First-principles data

compound, symmetry, case, method, result, measured
ordered Ga0.75Al0.25P0.75Sb0.25, R3m, -, PET-OMat-S (machine-learned potential), heat of formation -0.33 eV/atom, -
SrNi2Si2, I4/mmm, -2.4% biaxial strain in the (001) plane, HSE06, mean atomic volume 16.6 Å³ per atom, -
wurtzite BeTe, P63mc, -, PBEsol, B0 60 GPa, "BeTe (zinc blende (B3), F-43m): bulk modulus 66.8 GPa (powder, 300 K)"
Ca4Au, Pm-3m, on the lattice of Ca4Ni, PBEsol, resistivity ρ at 300 K 19.6 μΩ-cm, -